First-principles data

According to M06-SX, Cd incorporated on the Ag sublattice in AgAuF5 in C2/c (1 out of 4) (remark: doubtful) has a computed largest energy gap near the Fermi level of 3.057 eV.

At the DD-RSH-CAM level, a neutral Sr vacancy (site 2 of 2) in Sr2TlInI6 in R3 (30-atom cell) shows a computed largest energy gap near the Fermi level of 2.303 eV.

According to WC, a neutral Se vacancy (3-fold site) in a sheet of Bi2SSe2 (35-atom cell) has a computed largest energy gap near the Fermi level of 0.623 eV and a computed E_LUMO − E_HOMO of 0.623 eV.

According to HSEsol, Se incorporated on the I sublattice (site 1 of 2) in CrCsI3 in Pbcn (1 out of 24) (remark: doubtful) has a computed largest energy gap near the Fermi level of 0.859 eV and a computed E_LUMO − E_HOMO of 0.859 eV.

At the r²SCAN0 level, Al4Ga3As2Sb5 in P1 shows a computed largest energy gap near the Fermi level of 2.048 eV and a computed E_LUMO − E_HOMO of 2.048 eV.

At the r²SCANh level, neutral antisite Ga on the Al sublattice in ordered Ga0.75Al0.25P in I212121 (supercell of 32 atoms) shows a computed largest energy gap near the Fermi level of 2.360 eV and a computed E_LUMO − E_HOMO of 2.360 eV.

At the DFT-HSE06 level, Al2GaIn4N7 in Cm shows a computed largest energy gap near the Fermi level of 1.658 eV and a computed E_LUMO − E_HOMO of 1.658 eV.

At the DFT-HSE06 level, In3Ga5P6As2 in R3m shows a computed largest energy gap near the Fermi level of 1.086 eV and a computed E_LUMO − E_HOMO of 1.086 eV.

According to DFT-HSE06, neutral antisite As on the P sublattice (site 2 of 2) in Ga7P2As5 in Cm (supercell of 28 atoms) has a computed largest energy gap near the Fermi level of 1.714 eV and a computed E_LUMO − E_HOMO of 1.714 eV.

At the DD-r²SCANH level, neutral antisite P on the Ga sublattice (site 1 of 5) in AlGa5NP5 in Pm (supercell of 24 atoms) shows a computed largest energy gap near the Fermi level of 0.417 eV and a computed E_LUMO − E_HOMO of 0.401 eV.

According to DFT-HSE06, Br substituting for Se in MgAl2Se4 in I-42m (1 in 20) has a computed largest energy gap near the Fermi level of 2.629 eV and a computed E_LUMO − E_HOMO of 0.000 eV.

At the DFT-r2SCAN level, RbTe in P-62m shows a computed largest energy gap near the Fermi level of 0.775 eV and a computed E_LUMO − E_HOMO of 0.775 eV.

At the r²SCAN+D3(BJ) level, Bi2Sb4S2Te7 in P3m1 shows a computed largest energy gap near the Fermi level of 0.281 eV and a computed E_LUMO − E_HOMO of 0.281 eV.

According to DFT-HSE06, Cu3FrS2 in P-3m1 has a computed largest energy gap near the Fermi level of 2.899 eV and a computed E_LUMO − E_HOMO of 2.899 eV.

According to PBE0, Hf incorporated on the Zr sublattice in ZrRb2Cl2I4 in C2/m (1 out of 4) has a computed largest energy gap near the Fermi level of 3.672 eV and a computed E_LUMO − E_HOMO of 3.672 eV.

At the DFT-HSE06 level, Pb incorporated on the Bi sublattice in Bi2UO6 in P-3m1 (1 out of 8) shows a computed largest energy gap near the Fermi level of 1.254 eV, a computed E_LUMO − E_HOMO of 0.977 eV, a cell spin magnetic moment of 1 μ_B and a largest atomic spin magnetic moment of 0.298 μ_B.

At the DFT-HSE06 level, V2HfBaO8 in P-3m1 shows a computed largest energy gap near the Fermi level of 4.784 eV and a computed E_LUMO − E_HOMO of 4.784 eV.

According to DFT-HSE06, O incorporated on the S sublattice in chalcopyrite CuBS2 (1 out of 16) has a computed largest energy gap near the Fermi level of 2.837 eV and a computed E_LUMO − E_HOMO of 2.837 eV. In experiments on undoped CuBS2 (I-42d), the band gap is 3.61 eV (powder, UV-Vis diffuse reflectance).

At the DFT-PBEsol level, ordered Si0.5Ge0.5 in Pnnm shows a computed largest energy gap near the Fermi level of 0.469 eV and a computed E_LUMO − E_HOMO of 0.469 eV. In the lab, Si0.5Ge0.5 (alloy, amorphous) shows an optical gap of 1.43 eV (film, hydrogenated a-Si,Ge:H, about 50 at.% Ge, magnetron sputtered, Tauc plot).

According to mTASK, a neutral vacant Al site in ordered In0.5Ga0.25Al0.25P in Pc (supercell of 32 atoms) (remark: doubtful: a label or description may not fit the structure that was computed) has a computed largest energy gap near the Fermi level of 0.591 eV and a computed E_LUMO − E_HOMO of 0.023 eV. Experimentally, undoped In0.5Ga0.25Al0.25P (alloy, F-43m) has a band gap of 2.25 eV (disordered alloy, at direct-indirect crossover composition).

According to DFT-PBEsol, Pb incorporated on the As sublattice (site 1 of 2) in ordered RbAsS0.5Se1.5 in P1 (1 out of 8) has a computed largest energy gap near the Fermi level of 1.232 eV and a computed E_LUMO − E_HOMO of 0.213 eV.

According to CAM-B3LYP, AlGaBN3 in P21 has a computed largest energy gap near the Fermi level of 8.806 eV and a computed E_LUMO − E_HOMO of 8.806 eV.

At the DFT-HSE06 level, Br incorporated on the S sublattice (next to 3 Hg and 1 Mg) in Hg2MgS3 in Cmc21 (1 out of 18) shows a computed largest energy gap near the Fermi level of 1.603 eV and a computed E_LUMO − E_HOMO of 0.000 eV.

According to LC-ωPBE, neutral antisite Te on the Se sublattice (3-fold site) in Ge3SSeTe in P1 (supercell of 36 atoms) has a computed largest energy gap near the Fermi level of 3.997 eV and a computed E_LUMO − E_HOMO of 3.997 eV.